## AuSc$_6$S$_4$ [Cmcm]
r²SCAN results
electrons per atom (filled shells, Au 5d): 9.5
band centre from the Fermi level (filled shells, Au 5d): -5.14 eV
electrons per atom (filled shells, Sc 3d): 1.9
band centre from the Fermi level (filled shells, Sc 3d): -2.85 eV
electrons per atom (filled shells, S 3p): 4.8
band centre from the Fermi level (filled shells, S 3p): -5.57 eV

## CuInSeS [Cc]
HSE06 results
calculated band gap: 1.0 eV
experimental value: CuInSeS (alloy, I-42d): band gap 1.2 eV